{"formula": "Mn3Co3Si2", "sg": "No. 166", "case": "copper-for-cobalt substitution (Cu_Co) (next to 1 Co, 3 Mn and 4 Si), 16.7% Cu doping", "xc": "optB86b-vdW", "DOS within ~0.4 eV of E_F [states/eV per atom]": 1.066, "spin polarization around the Fermi energy [%]": -10.18, "total magnetization of the cell [μB]": 19.51, "largest single-site spin moment (m_max) [μB]": 2.825}
{"formula": "InGaAs2", "sg": "P3m1", "case": "neutral As interstitial, 36-atom cell", "xc": "LDA", "remark": "doubtful", "total magnetization of the cell [μB]": 0.243, "largest single-site spin moment (m_max) [μB]": 0.076}
{"formula": "wurtzite InAs", "sg": "P63mc", "case": "(10-10) surface, 7.4 Å film", "xc": "RPBE", "calculated min. direct gap [eV]": 1.000, "experimental value": "InAs (wurtzite, P63mc): band gap = 0.44 eV (nanostructure, 300 K, polarized photocurrent spectroscopy)"}
{"formula": "MgCu4Sn", "sg": "No. 216", "case": "neutral magnesium monovacancy (V_Mg), 24 atoms per supercell, pure elements as reference", "xc": "WC", "remark": "doubtful: it includes the strain energy of another functional's geometry", "E_form [eV]": 2.24}
{"formula": "SnPb2Mg3Se6", "sg": "C2/m", "case": "(010) surface, 12.4 Å film", "xc": "PBE0@PBE", "ionization energy [eV]": 4.97}
{"formula": "ordered ZrGe0.5Si1.5N4", "sg": "No. 6", "xc": "GGA-PBE", "remark": "doubtful", "electron effective mass m* [m0]": 0.89}
{"formula": "(001) ullmannite-type PdSbS surface", "sg": "No. 198", "case": "t_film = 12.5 Å", "xc": "GGA-PBEsol", "E_vac − E_CBM [eV]": 4.79}
{"formula": "Zn3In2S6", "sg": "No. 156", "case": "copper-for-zinc substitution (Cu_Zn) (site 3 of 3), substitution level 1/9", "xc": "rev-vdW-DF2", "remark": "doubtful", "calculated largest energy gap near the Fermi level [eV]": 0.641, "experimental value": "undoped Zn3In2S6 (P3m1): band gap = 2.74 eV (powder, diffuse reflectance)"}
{"formula": "Fe5Co2MnPtNi", "sg": "Pm", "xc": "GGA-PBE", "net magnetization [Bohr magnetons per atom]": 1.91}
{"formula": "NbMn", "sg": "No. 166", "xc": "GGA-PBE", "length of lattice vector a [Å]": 2.987, "lattice constant c [Å]": 11.58, "calculated density [g/cm3]": 8.231, "mean distance to the closest neighbouring atom [Å]": 2.588, "min. internuclear distance [Å]": 2.588}
{"formula": "Mg4Zn3O7", "sg": "No. 8", "case": "neutral oxygen monovacancy (V_O) (site 1 of 7), 28 atoms per supercell, pure elements as reference", "xc": "GGA-PBEsol", "E_form [eV]": 4.51}
{"formula": "(11-20) GaBP2 surface", "sg": "No. 156", "case": "t_film = 5.2 Å", "xc": "GGA-PBEsol", "surface energy per unit area [J m⁻²]": 0.79}